First-principles data

## HfN [R-3m]
DFT-r2SCAN results
volume: 11.6 Å3/atom
expt.: HfN (Fm-3m): volume 11.53 Å³/atom (diffraction)

## SnV3O9 [Cc]
r2SCAN+U results
volume: 16.2 Å3/atom